{"formula": "O3SiZn", "sg": "R-3c", "xc": "DFT-PBEsol", "bulk modulus B0 [GPa]": 126, "expt.": "O3SiZn (ilmenite): bulk modulus = 216 GPa (K' assumed 4, static compression XRD)"}
{"formula": "rock-salt MgSe", "sg": "Fm-3m", "xc": "DFT-PBEsol", "bulk modulus B0 [GPa]": 66, "expt.": "bulk modulus = 62.8 GPa (powder, energy-dispersive X-ray diffraction under pressure)"}
{"formula": "MoCoNiCu", "sg": "I-4m2", "xc": "PET-OMat-S (machine-learned potential)", "bulk modulus B0 [GPa]": 213}
{"formula": "Zn2STe", "sg": "R3m", "case": "+0.75% biaxial strain in the (0001) plane", "xc": "DFT-PBEsol", "bulk modulus B0 [GPa]": 58}
{"formula": "CdCl2", "sg": "Pnnm", "xc": "DFT-PBE", "bulk modulus B0 [GPa]": 25}
{"formula": "AlZr", "sg": "P4/mmm", "xc": "PET-OMAD-S (machine-learned potential)", "bulk modulus B0 [GPa]": 105}
{"formula": "Co2Si2Y", "sg": "I4/mmm", "xc": "PET-OMAD-S (machine-learned potential)", "bulk modulus B0 [GPa]": 149}
{"formula": "rock-salt BaS", "sg": "Fm-3m", "xc": "DFT-PBEsol", "bulk modulus B0 [GPa]": 46, "expt.": "bulk modulus = 55.1 GPa (high-pressure X-ray diffraction)"}
{"formula": "AlAsIn2P2", "sg": "I-4m2", "xc": "GFN1-xTB (tight binding)", "bulk modulus B0 [GPa]": 66}
{"formula": "Ga2AsN", "sg": "P-4m2", "xc": "DFT-PBEsol", "bulk modulus B0 [GPa]": 105}
{"formula": "As2SrZn2", "sg": "P-3m1", "case": "on the lattice of SrZn2Sb2", "xc": "PET-OMAD-S (machine-learned potential)", "bulk modulus B0 [GPa]": 22}
{"formula": "AlC2Nb", "sg": "P3m1", "xc": "DFT (r2SCAN)", "bulk modulus B0 [GPa]": 142}
{"formula": "Y4AsP3", "sg": "Pm-3m", "xc": "DFT-PBEsol", "bulk modulus B0 [GPa]": 89}
{"formula": "cubic AsB", "case": "at 6 GPa", "xc": "DFT-PBE", "bulk modulus B0 [GPa]": 156, "expt.": "AsB (cubic, F-43m) at ambient pressure: bulk modulus = 148 GPa"}
{"formula": "ordered Sn0.25Si0.75", "sg": "R3m", "xc": "DFT-PBEsol", "bulk modulus B0 [GPa]": 74}
{"formula": "Mo2TaW", "sg": "Fm-3m", "xc": "DFT (r2SCAN)", "bulk modulus B0 [GPa]": 270}